Computed values

Compound & Symmetry & Case & Functional & Cell volume per atom [Å3/atom] & measured \\
\hline
InGaPSb & P3m1 & - & PET-MAD-S 1.6 (machine-learned potential) & 27.4 & - \\
beryllium bromide & Ibam, #72 & - & r²SCAN+rVV10 & 26.1 & volume = 26.77 Å³/atom (diffraction) \\
TaNbW2S4Se4 & Pm & 2 + 2 superlattice & r²SCAN+D3(BJ) & 20.1 & - \\
MoVTe2Se2 & P3m1 & - & rev-vdW-DF2 & 22.6 & - \\